Calculated properties

1. trigonal WFeS3Se (P3m1, #156), under 1.5 GPa: rev-vdW-DF2 calculated bandgap 0.00 eV
2. 6H-SiC (P63mc, #186), P63mc before relaxation: LAK (remark: doubtful: it includes the strain energy of another functional's geometry) energy difference ΔE with respect to the R3m phase -0.16 meV/atom
3. Mn2FeNi9 (P4/mmm): SevenNet-0 (machine-learned potential) lowest zone-centre optic mode frequency (negative when imaginary) 87.69 1/cm
4. NiAgCu2 (R-3m): PET-OMat-S (machine-learned potential) Hill-averaged shear modulus GH 47.13 GPa, Hill Young's modulus EH 126.8 GPa, stiffness matrix element C11 221.3 GPa, stiffness matrix element C12 108.0 GPa, stiffness matrix element C13 87.30 GPa, stiffness matrix element C33 220.5 GPa
5. TaS2, sheet, -1.2% biaxial strain in its plane: PBEsol average nearest-neighbour interatomic distance 2.451 Å, separation of the outermost nuclei along the surface normal 3.143 Å, minimum first-shell coordination distance d_min of S 2.451 Å, d_max from S to its first coordination shell 2.451 Å
6. Hf2ZrC3 (Fmmm): SevenNet-l3i5 (machine-learned potential) volume 12.8 Å³ per atom
7. wurtzite AlSb (P63mc), +1% biaxial strain in the (11-20) plane: GW (G0W0@PBEsol) calculated bandgap 1.46 eV; vs lab value: unstrained AlSb (F-43m): band gap 1.6 eV (300 K)
8. GaSe, free-standing 2D crystal: LDA CBM depth below vacuum 3.89 eV
9. tetragonal Ti2CaSrO6 (I-42m, #121), [100]–[001] shear strain: +3%: B3LYP calculated minimum direct energy gap 4.157 eV
10. trigonal Al2PAs (P3m1, #156), under 0.5 GPa: HSE06@PBE calculated minimum direct energy gap 2.560 eV
11. orthorhombic VTi2WS8 (Cmm2, #35), +3.6% biaxial strain parallel to (001): GFN1-xTB (tight binding) (remark: doubtful: it relaxed to a cell whose proportions differ from the given one's by over 8%) volume 19.1 Å³ per atom
12. rock-salt TaC (Fm-3m): MACE-MPA-0 (machine-learned potential) volume 11.2 Å³ per atom; vs lab value: volume 11.04 Å³/atom (diffraction)
13. monoclinic Ge5SiN8 (Pm, #6), +2% biaxial strain in (100), no Poisson relaxation: PBEsol (remark: doubtful) hole effective mass mh* harmonically averaged over directions 1.441 m0
14. trigonal Cu2SSe (P3m1, #156): BLYP volume 20.1 Å³ per atom
15. cubic Ag3Sb (Pm-3m, #221): PBE ρ_calc 9.361 g/cm^3, average nearest-neighbour interatomic distance 3.034 Å, lattice constant a 4.291 Å, average Sb-site bond length (12 nearest neighbors) 3.034 Å; vs lab value: Ag3Sb (dyscrasite, Pmm2): density 9.75 g/cm³ (calculated from X-ray cell)
16. trigonal Pt2SnS6 (P-3m1, #164), +1% biaxial strain parallel to (0001): PET-OMat-S+D3(BJ) (machine-learned potential) elastic strain energy 2.260 meV/atom, avg. in-plane stress (+ = tension) 1.879 GPa